DFT results

BP (space group P-6m2), (0001) biaxial strain, ε = -2% | HSE06@PBE (remark: doubtful: the k-points may have missed a band edge, or a crossing of bands) | calculated energy band gap: 0.96 eV [experiment: unstrained BP (F-43m): band gap 2.0 eV (300 K)]
Ga3PAs2 (space group Pmm2) | PBEsol+D3(BJ) | calculated energy band gap: 0.89 eV
ZnHgMg2O4 (space group P4mm), +1.2% shear, axes [110] and [001] | DFT (PBE) | calculated energy band gap: 0.00 eV
cubic Ca3PCl3 | hybrid DFT (HSE06) | calculated energy band gap: 2.84 eV
α-GeTe (space group R3m) | HSE06@PBE | calculated energy band gap: 0.85 eV [experiment: band gap 0.6 eV (distorted rock salt)]
Y3Sc4N7 (space group R-3m), R-3m order with 29% unlike pairs | HSEsol | calculated energy band gap: 0.85 eV
HfSSe (space group P3m1) | GW (G0W0 from PBEsol) | calculated energy band gap: 1.25 eV
quartz-type GeO2 | HSE06@PBE | calculated energy band gap: 5.04 eV [experiment: band gap 6.6 eV (hexagonal, quartz type)]
CuPt-ordered Ga0.5Al0.5As | GW (G0W0 from PBEsol) | calculated energy band gap: 1.71 eV
ordered Hf0.5Zr0.5N (space group P-6m2), (0001) biaxial strain, ε = -2.4% | LDA+SOC | calculated energy band gap: 0.00 eV
zincblende CdSe | GW (G0W0 from PBE) | calculated energy band gap: 1.12 eV [experiment: band gap 1.7 eV (sphalerite, 300 K, direct)]
TiHfN (space group Cmmm), (100) biaxial strain, ε = -3% | DFT (LDA) | calculated energy band gap: 0.00 eV
Ga6P4SbAs (space group Pm), lattice parameters set to In6P4SbAs values | LAK | calculated energy band gap: 0.00 eV
ordered In0.75Ga0.25Se (space group P3m1), +2% [11-20] uniaxial strain, lateral dimensions fixed | HSE06@PBE | calculated energy band gap: 0.77 eV
perovskite MgKF3 | GW (G0W0 from PBE) | calculated energy band gap: 11.37 eV
Ga4P2AsSb (space group Pmm2), (100) biaxial strain, ε = -2% | r2SCAN0 | calculated energy band gap: 2.09 eV
AlGa2N3 (space group P3m1) | GW (G0W0 from PBE) | calculated energy band gap: 3.82 eV [experiment: AlGa2N3 (alloy, P63mc): band gap 4.09 eV (film, photoluminescence peak)]
cubic Ag2O (space group Pn-3m) | DFT (PBE) (remark: doubtful: so small a gap may close between the k-points) | calculated energy band gap: 0.04 eV [experiment: band gap 1.4 eV]
AuSbH4 (space group Cmmm), at 4.5 GPa | DFT (r2SCAN) | calculated energy band gap: 0.00 eV
ordered AlP0.25Sb0.75 (space group Pmm2), (001) biaxial strain, ε = +1% | HSE06@PBE | calculated energy band gap: 1.21 eV
VAlO4 (space group I4_1/a) | PBEsol+U | calculated energy band gap: 2.00 eV
InBNP (space group P3m1), (0001) biaxial strain, ε = -0.8% | hybrid DFT (HSE06) | calculated energy band gap: 0.69 eV
WMo3Se8 (space group P-6m2), -0.5% uniaxial strain along [1-100] | HSE06@PBE | calculated energy band gap: 1.17 eV
Bi (space group Im-3m) | LAK | calculated energy band gap: 0.00 eV [experiment: Bi (phase not stated): band gap 0.8 eV (monolayer, planar honeycomb bonded to SiC(0001), topologically nontrivial gap)]
MoSi7C8 (space group R3m), +0.5% uniaxial strain parallel to [0001] | DFT (PBEsol) | calculated energy band gap: 0.00 eV
Al3Ga2InN6 (space group P3m1), -2% uniaxial strain parallel to [0001] | PBE0@PBE | calculated energy band gap: 3.23 eV
InB5N4P2 (space group Cm) | PBE+D3 | calculated energy band gap: 0.00 eV
AlCaLiF6 (space group P-31c), (0001) biaxial strain, ε = +1.5% | GLLB-SC | calculated energy band gap: 13.64 eV [experiment: unstrained AlCaLiF6 (P-31c): optical gap 10.7 eV (optical absorption edge)]
Li3SbS4 (space group I-43m) | AM05 | calculated energy band gap: 1.48 eV
GeZr2O6 (space group C222) | hybrid DFT (HSE06) | calculated energy band gap: 6.09 eV
GaCuSiO4 (space group I2_12_12_1), pressurized to 3 GPa | HSE03 | calculated energy band gap: 1.90 eV
GaBiS3 (space group R3c) | PBE0@PBE | calculated energy band gap: 1.87 eV